With r2SCAN+U, we obtain for F₁₂Pd₃V₂ [R3̄] a density of 4.84 g/cm³.
Calculations on CsRbGeF6 [P3m1] with HSE06 yield a calculated least direct gap of 8.45 eV and a density of 4.05 g/cm³.
With HSEsol, we obtain for CuS₂Sc [I4̄2d] a calculated band gap of 2.16 eV. As measured, CuS2Sc (P3m1) has a band gap of 1.8 eV (optical absorption).
With HSE06, we obtain for P₄S₆ [P2₁/m] a calculated least direct gap of 3.00 eV.
With r2SCAN, we obtain for EuGa₃Ir [I4mm] a volume of 19.6 Å³/atom.
With PBE, we obtain for FeO₂Rb [I4̄2d] a density of 4.17 g/cm³, an energy above competing phases of -124 meV/atom and a cohesive energy of 4.49 eV/atom.
Calculations on MgVHO2 [P4/mmm] with r2SCAN yield a volume of 9.7 Å³/atom.
Calculations on Ba2NH [R-3m] with r2SCAN+rVV10 yield a volume of 23.5 Å³/atom. Measurements on Ba2NH (R-3m) find a volume of 23.97 Å³/atom (293 K, diffraction).